DFT results

With r2SCAN, we obtain for BiLa₂As in #123 (pressure: 0.5 GPa) a change in volume of -0.847 %.
Calculations on ScSb₂ in #129 (in the USb₂ lattice) with PBEsol+SOC yield a calculated band gap of 0.0 eV.
Calculations on Fe7Co in Pmmm with PBEsol yield a volume of 11 Å³/atom.
Calculations on Pd6InGe in Fmmm with PBEsol yield an energy of formation of -0.3 eV/atom.
With r2SCAN, we obtain for Al₄GaBP₆ in #8 (uniaxial strain ∥ [010]: +3%) a longest distance from P to its first shell of neighbours of 2.427 Å and a mean transverse strain of -0.631 %.
Calculations on Nb₃S₅Se in #156 with r2SCAN+D3(BJ) yield a density of states within about 0.2 eV of the Fermi level of 0.925 states/eV per atom.
With r2SCAN, we obtain for CrCoCu₂O₄ in #164 (up-up-down spin configuration) a net moment of 0.1 μB/atom.
Experimentally, VNdO3 (Pm-3m) has a volume of 11.77 Å³/atom (diffraction). Calculations on VNdO₃ in #221 with SevenNet-l3i5 (machine-learned potential) yield a volume of 12 Å³/atom.
With LDA+U, we obtain for La₂CCl₂ in #164 a calculated band gap of 0.2 eV.
Calculations on Ta7W in C2/m with PBEsol yield a volume of 17 Å³/atom.
With r2SCAN, we obtain for Cu₄GeSb₃ in #221 a volume of 19 Å³/atom.
With MACE-MPA-0 (machine-learned potential), we obtain for SnLa₂O₂ in #139 a lowest optical phonon at the zone centre (negative if imaginary) of 43.58 cm⁻¹.
With PBEsol, we obtain for In₂CdSiO₆ in #146 (uniaxial strain ∥ [0001]: +1.5%) (remark: doubtful) a hole mass (harmonic mean over directions) of 2.359 m_e.
With SevenNet-0+D3(BJ) (machine-learned potential), we obtain for C₆H₁₈B₃Cl₆N₃Si₃ in #161 an energy of formation of -0.7 eV/atom.
Calculations on K₂O in #136 with r2SCAN yield a mean electron mass of 0.42 m_e.
Measurements on unstrained Ca3GeO (Imma) find a band gap of 0.8 eV (powder, diffuse reflectance). With HSE12s, we obtain for cubic antiperovskite Ca3GeO in Pm-3m (+3% biaxial strain in the (001) plane, other dimensions held) a calculated band gap of 0.3 eV.
With r2SCAN, we obtain for SrMoFeP2 in I-4m2 an energy of formation of -0.8 eV/atom.
Calculations on BiIn₂Zr₁₂Sb in #202 with PET-MAD-S 1.6 (machine-learned potential) yield an energy of formation of -0.4 eV/atom.
Calculations on Fe₄Au₂Pt in #65 with PBEsol+DMFT yield a calculated band gap of 0.0 eV.
With SevenNet-l3i5 (machine-learned potential), we obtain for Mg₂Pb₂SSe₃ in #99 (pressure: 4.5 GPa) a volume of 23 Å³/atom.
Calculations on AlAu₅ in #123 with BEEF-vdW (remark: doubtful: it includes the strain energy of another functional's geometry) yield an energy of formation of -0.1 eV/atom.
In the lab, CH3Cl3Sn (Pnma) shows a = 6.411, b = 9.564, c = 10.637 Å (293 K, diffraction, on the paper's own axes). With r2SCAN+D3(BJ), we obtain for CH3Cl3Sn in Pnma (at 4 GPa) a lattice constant a of 5.979 Å, a lattice constant b of 8.713 Å, a lattice constant c of 9.515 Å, a density of 3.217 g/cm³, a mean distance to the nearest neighbour of 1.682 Å and a shortest distance from C to its first shell of neighbours of 1.081 Å.
Calculations on Sc2RuCu in Fm-3m with PBEsol yield a volume of 16 Å³/atom.
With BEEF-vdW, we obtain for C₁₆H₂₂Br₆F₂N₂Pb in #2 a volume of 14 Å³/atom.